Task: estimate the DFT (r2SCAN) result for SnRu6Sc5 (Cmmm, no. 65).
Answer: atomic volume 16 Å3/atom

Task: estimate the DFT (r2SCAN) result for BiAgPd2 (Fm-3m, no. 225).
Answer: atomic volume 18 Å3/atom

Q: What does DFT (r2SCAN) give for Cu2SrSb2 (P4/nmm, no. 129)?
A: The atomic volume is 22 Å3/atom.

Task: estimate the r2SCAN+rVV10 result for K4SiSe4 (P42/nmc, no. 137).
Answer: atomic volume 31 Å3/atom

Task: estimate the DFT (r2SCAN) result for In6Mg6Sr (Immm, no. 71).
Answer: atomic volume 24 Å3/atom

Q: What does DFT (r2SCAN) give for AgCo2La6 (Immm, no. 71)?
A: The atomic volume is 28 Å3/atom.

Q: What does DFT (r2SCAN) give for InCu72Si23 (P-6m2, no. 187) (nonmagnetic calculation)?
A: The atomic volume is 12 Å3/atom.

Q: What does DFT (r2SCAN) give for NbIn24As7O56 (C2, no. 5)?
A: The atomic volume is 12 Å3/atom.

Q: What does DFT (r2SCAN) give for Ir2Tb2Si (C2/c, no. 15)?
A: The atomic volume is 20 Å3/atom.

Q: What does DFT (r2SCAN) give for Ba3NbO6 (P1)?
A: The atomic volume is 18 Å3/atom.

Q: What does DFT (r2SCAN) give for phenacite-type Ge3N4?
A: The atomic volume is 12 Å3/atom.

Task: estimate the hybrid DFT (HSE06) result for In2CaO4 (P-6, no. 174).
Answer: atomic volume 13 Å3/atom

Task: estimate the r2SCAN+rVV10 result for In2Hg5Se8 (I-4m2, no. 119).
Answer: atomic volume 29 Å3/atom

Task: estimate the DFT (r2SCAN) result for UBa2S6 (P42/nmc, no. 137).
Answer: atomic volume 26 Å3/atom
When it is measured, the volume is 25.62 Å³/atom (100 K, diffraction).

Q: What does r2SCAN+rVV10 give for WBi8Sb3S16Br4 (P-1, no. 2)?
A: The atomic volume is 24 Å3/atom.

Q: What does DFT (r2SCAN) give for ordered GeSe0.75S0.25 (Pmn21, no. 31)?
A: The atomic volume is 23 Å3/atom.